DFT results

formula & space group & case & functional & remark & result & lab value \\
\hline
Sc3InO6 & No. 146 & under uniaxial strain of -1.2% in the [0001] direction & DFT (PBE) & - & mean transverse strain 0.300 % & - \\
PtReS2Se2 & P3m1 & - & PBE+D3(BJ) & - & energy of formation -0.06 eV/atom & - \\
TiFe3Co2 & No. 65 & - & DFT (PBE) & doubtful & net moment 1.52 μB/atom & - \\
GeIn2Te4 & - & atomically thin sheet, biaxially strained in plane by -0.75% & DFT (PBEsol) & - & density of states within about 0.2 eV of the Fermi level 0.238 states/eV per atom; energy relative to the unstrained cell 0.819 meV/atom; mean in-plane stress, positive in tension -0.853 N/m & - \\
Hf2Pt3S2Se8 & No. 164 & - & DFT-LDA & - & density of states within about 0.4 eV of the Fermi level 0.178 states/eV per atom & - \\
hcp vanadium metal & - & - & AM05 & - & volume 13.3 Å³/atom & V (Im-3m): volume = 13.85 Å³/atom (diffraction) \\
Ge8S2Se3Te3 & No. 25 & - & SevenNet-0 (machine-learned potential) & - & energy of formation -0.15 eV/atom & - \\
SnSi4Ge5 & No. 160 & (11-20) in-plane biaxial strain of +1% & MACE-MPA-0 (machine-learned potential) & - & energy relative to the unstrained cell 2.043 meV/atom; mean in-plane stress, positive in tension 1.396 GPa & - \\
L10 NiCu & - & (100) in-plane biaxial strain of +4.5% & DFT (PBE) & - & lowest optical phonon at the zone centre (negative if imaginary) 158.0 cm⁻¹ & - \\
TaNb3P4 & No. 1 & P1-type order, 50% pairs of dissimilar atoms & MACE-MPA-0 (machine-learned potential) & - & volume 15.5 Å³/atom & - \\
TaTiCN & No. 123 & [001]–[100] shear strain: +1.8% & DFT (PBE) & - & calculated band gap 0.00 eV & - \\
Rb2LaLuS4 & No. 12 & - & DFT (PBE) & - & volume 28.8 Å³/atom & - \\
CoNiSn2 & No. 25 & under uniaxial strain of +2.4% in the [100] direction & DFT (PBE) & - & volume 16.8 Å³/atom & - \\
Cd3MgSe3Te & No. 156 & under uniaxial strain of +0.5% in the [11-20] direction & HSE06@PBE & - & calculated smallest direct gap 1.433 eV & - \\
PtCu3Al4 & P4/mmm & +3% biaxial strain in the (001) plane & PET-MAD-S 1.6 (machine-learned potential) & - & volume 13.8 Å³/atom & - \\
AgAlO2 & P63/mmc & +1.5% biaxial strain in the (0001) plane, other dimensions held & HSE06@PBE & - & calculated band gap 2.83 eV & unstrained AgAlO2 (β, cristobalite type): band gap = 2.95 eV \\
scandium & No. 191 & - & MACE-MPA-0 (machine-learned potential) & - & shear modulus (Hill average) 25.84 GPa; Young's modulus (Hill average) 66.01 GPa; energy relative to the hcp structure 55.22 meV/atom; Poisson's ratio (Hill average) 0.277; longitudinal speed of sound in a polycrystal 5.211 km/s; transverse speed of sound in a polycrystal 2.892 km/s & Sc (P63/mmc): shear modulus = 29 GPa (polycrystal, 296 K), Young's modulus = 75.2 GPa (298 K), longitudinal speed of sound = 5.57 km/s, transverse speed of sound = 3.07 km/s; Sc (hcp, α, P63/mmc): Poisson's ratio = 0.279 (298 K) \\
SnSiO4 & No. 65 & 6 GPa & GLLB-SC & - & hole mass (harmonic mean over directions) 1.708 m_e & - \\
Na3MoF6 & No. 225 & 15 GPa & MACE-MPA-0 (machine-learned potential) & - & volume 12.6 Å³/atom & - \\
CrVBi2 & No. 164 & - & WC & - & calculated band gap 0.00 eV & - \\
Co3PdPt2 & No. 156 & lattice parameters set to Co3PdNi2 values & DFT (PBEsol) & - & mean distance to the nearest neighbour 2.426 Å; mean distance from the Pt site to its 12 nearest neighbours 2.577 Å & - \\
Mo2ReS5Se & - & atomically thin sheet, biaxially strained in plane by +0.8% & DFT (PBE) & - & calculated band gap 0.00 eV & - \\
half-Heusler MgAuSn & F-43m & at 3 GPa & PET-MAD-S 1.6 (machine-learned potential) & without LO-TO splitting & top optical phonon 230 cm-1 & - \\
InGa2P3 & P3m1 & +1.5% biaxial strain in the (0001) plane, other dimensions held & DFT (PBEsol) & - & mean electron mass 0.08 m_e & - \\